Calculated properties

K on Ba's site in Ba2InTaO6 (Fm-3m) was studied in the study of a defect (r²SCAN, against HSE06's band edges, with one trapped carrier's self-interaction removed), where its defect formation energy E_f (E_F at midgap, most favorable chemical potentials) equals -0.88 eV.
The (001) facet of Co3 Fe1 La4 Si4 (P-42m) was studied in RPBE, where its RPBE adsorption energy of N equals -0.77 eV.
Within r2SCAN, the (111) facet of β-CoAl is found to have an electron work function of 4.43 eV.
Within r²SCAN+rVV10, monoclinic InSe (C2/m) is found to have a rigidity modulus of 18 GPa and a Young's modulus of elasticity of 46 GPa.
Within HSE06, Mg5 Se4 Te1 (I4/m) is found to have a calculated smallest valence-to-conduction band separation at the same k-point of 2.48 eV and a calculated E_g^SOC of 2.08 eV.
As32 Ge8 Pb1 Si8 Zn15 (P-4) (spin-unpolarized) was studied in r²SCANh, where its calculated E_g equals 0.34 eV.
In3 O6 Rh1 (Ia-3) (ion: O, by: vacancy, directions: 1) was studied in a search for hops corrected in HSE06 (with a learned potential, which alone relaxed some or all structures) (remark: here with no correction for the supercell's size), where its activation energy for oxygen migration by the vacancy mechanism along the most favourable path, calculated with HSE06 equals 1.08 eV.
Ag4AuRu3(SO4)8 (P-1) was studied in HSE06, where its magnetization M equals 0.06 Bohr magnetons per atom.
In the lab, SrO (Fm-3m) shows a bulk modulus of 91.2 GPa. SrO (P63/mmc) was studied in r2SCAN, where its K_0 equals 90 GPa.
Within DD-RSH-CAM with spin-orbit coupling, Sr3Cd2P2Se2 (R-3m) is found to have a calculated E_g of 2.22 eV.
Within DD-RSH-CAM, Cu4 Dy2 K2 S9 Sc2 (C2/m) (remark: 4f levels left out) is found to have a calculated DD-RSH-CAM minimum direct gap minus fundamental gap of 0.25 eV.
An interstitial hydrogen atom (H_i) in As2 Be1 Ge1 (I-42d) was studied in r²SCAN, against HSE06's band edges, where its donor ionization energy equals 0.34 eV, its acceptor level position above E_v equals 0.96 eV, its depth ΔE of the deepest defect level from the closer of E_c and E_v equals 0.34 eV and its defect formation energy of interstitial hydrogen in the +1 charge state for E_F at the top of the valence band equals 1.48 eV.
Ca1 Ge1 O3 (I41/a) was studied in r²SCAN, without spin-orbit coupling, over all directions, where its conduction-band effective mass equals 0.43 m0.
RbLiBa2Th4CO3F12 (C2/m) was studied in G₀W₀@r²SCAN, where its calculated E_g^QP (G₀W₀) equals 3.85 eV.
Within r2SCAN, Co1 Mn8 Ni1 Pt6 (Cmcm) is found to have a largest atomic magnetic moment of 3.98 μ_B, a saturation magnetic polarisation J_s of 0.00 T, an absolute value of the spin polarization at E_F of 0.00 % and an E(lowest non-FM order) − E(FM) of -47 meV per magnetic atom.
Within r2SCAN, As1 Fe4 P3 (Pm) is found to have a rigidity modulus of 127 GPa and a Young's modulus of elasticity of 294 GPa.
Within r²SCAN+rVV10, In3 N2 Y9 (P-3m1) is found to have a K_0 of 73 GPa.
Within r2SCAN, Nb1 Os1 Ta2 W6 (P4/mmm) is found to have a cell volume per atom of 16.3 Å³ per atom.
Al2 C2 Ca1 (P-3m1) was studied in r2SCAN, where its calculated density equals 3.02 g/cm3, its energy relative to the most stable decomposition products equals -87 meV atom⁻¹ and its cohesive energy (E_coh) equals 5.26 eV per atom.
Within r²SCANh, Cu2 Se4 Si1 Sr1 (C2) is found to have a ΔH_f of -0.91 eV per atom.
Within r2SCAN, TiNbCoNiSi2 (Pmn21) is found to have a calculated density of 6.66 g/cm3, an energy relative to the most stable decomposition products of 6 meV atom⁻¹, a cohesive energy (E_coh) of 5.74 eV per atom and a density of states at the Fermi level of 0.19 per eV per atom.
Within r²SCAN+U, Ba16 Cr1 F48 V7 (P-1) is found to have a rigidity modulus of 18 GPa and a Young's modulus of elasticity of 46 GPa.
Within r2SCAN, Sc1 Tc2 (Fd-3m) is found to have a magnetization M of 0.00 Bohr magnetons per atom.
Within HSE06, 6H-RbMgCl3 (P63/mmc) is found to have a calculated E_g of 6.34 eV.